Calculated properties

Formula	Symmetry	Case	Method	Remark	Result	experiment
ordered TiGe0.5Si1.5	C2	point defect As_Si (next to 5 Si and 5 Ti), 8.33% As substitution	GGA-PBE	-	lattice parameter a 4.880 Å; unit cell dimension b 8.390 Å; unit-cell edge length c 4.969 Å; doped-site bond distance d_avg, averaged over the 10 nearest neighbours 2.747 Å; per-atom volume change ΔV/V0 0.723 %	-
scheelite LaNbO4	-	(001) surface plane, film 5.7 angstroms in thickness	GGA-PBE	-	ionisation energy 6.76 eV	-
ordered Cd0.5Zn0.5S0.5Se0.5	R3m	(11-20) surface plane, film 6.0 angstroms in thickness	HSE06@PBE	-	ionisation energy 6.42 eV	-
CoNiSi4	R-3m	-	r²SCAN	-	volume per atom 12.6 Å^3/atom	-
SrCaGe	Pnma	-	PET-MAD-S 1.6 (machine-learned potential)	-	enthalpy of formation -0.74 eV atom⁻¹	-
HfTaC2	R-3m	-	DFT-LDA	-	D(E) averaged from about 0.4 eV below to about 0.4 eV above EF 0.266 states/eV per atom	-
LiIO3	P3	neutral F interstitial, 30-atom cell, from the pure elements	GGA-PBEsol	-	E_f 0.47 eV	-
Ag4CuAl5	P-6m2	-	PET-OMat-S (machine-learned potential)	-	compression modulus 95 GPa	-
Ba2N	R-3m	-	MACE-MPA-0 (machine-learned potential)	-	volume per atom 35.9 Å^3/atom	volume = 35.03 Å³/atom (293 K, diffraction)
VFe	Pm-3m	(110) surface plane, film 6.0 angstroms in thickness	r²SCAN	doubtful	D(E) averaged from about 0.2 eV below to about 0.2 eV above EF 0.843 states/eV per atom; spin polarization around the Fermi energy -29.77 %; highest spin moment of any atom 2.201 μ_B	-
Ti4Al3Si5	Cm	-	r²SCAN	-	D(E) averaged from about 0.4 eV below to about 0.4 eV above EF 0.417 states/eV per atom; energy of mixing ΔE_mix (reference states: TiSi2 and TiAl2, both in space group Cmcm) -11.23 meV/atom	-
L12 Pd3Fe	-	-	GGA-PBEsol	-	D(E) averaged from about 0.2 eV below to about 0.2 eV above EF 0.915 states/eV per atom; spin polarization around the Fermi energy -49.36 %; highest spin moment of any atom 3.244 μ_B	ordered moment = 2.7 μB (Cu3Au type, for Fe)
MgO	-	(001) surface plane, film 12.5 angstroms in thickness	r²SCAN	-	surface energy per unit area 1.10 J m⁻²	surface energy = 1.2 J/m² (rock-salt, (001) face)
Ti2CO	R-3m	neutral point defect N_i, 28-atom cell, μi = μi(pure element)	GGA-PBE	doubtful: it includes the strain energy of another functional's geometry	E_f 2.22 eV	-
SnGe6C	P3m1	-	GFN1-xTB (tight binding)	-	D(E) averaged from about 0.4 eV below to about 0.4 eV above EF 0.148 states/eV per atom	-
2H-WSe2	-	point defect Cl_Se, doped at 1 in 16, biaxially strained by -0.5% in the (0001) plane	HSE	doubtful	total magnetization of the cell 0.500 μ_B; highest spin moment of any atom 0.079 μ_B	-
Si2CGe	R3m	(11-20) surface plane, film 6.7 angstroms in thickness	PET-MAD-S 1.6 (machine-learned potential)	-	surface energy per unit area 0.71 J m⁻²	-
SiGe2C	P-4m2	In substituting for Si, 1 in 8	GGA-PBE	-	substitution energy 1.74 eV	-
HfZrN	Cmmm	(010) surface, 3.8 Å film	GGA-PBE	-	surface energy per unit area 2.03 J m⁻²	-
ordered TiGa0.5Al0.5	P4/mmm	(110) surface plane, film 6.0 angstroms in thickness	GGA-PBEsol	doubtful: it includes the strain energy of another functional's geometry	surface energy per unit area 1.83 J m⁻²	-
PtSeTe	P3m1	free-standing 2D crystal, 2 ML	DFT-LDA	doubtful	D(E) averaged from about 0.2 eV below to about 0.2 eV above EF 0.235 states/eV per atom	-
Rh	-	(110) surface plane, film 5.3 angstroms in thickness	GGA-PBEsol	-	E_vac − EF 4.83 eV	work function = 4.8 eV ((110) face)
In3P2As	P3m1	-	PET-OMAD-S+D3(BJ) (machine-learned potential)	-	volume per atom 25.6 Å^3/atom	-
FeSbAs	Pmn2_1	(100) surface plane, film 7.6 angstroms in thickness	PBEsol+U	doubtful	calculated band gap Eg 0.00 eV	-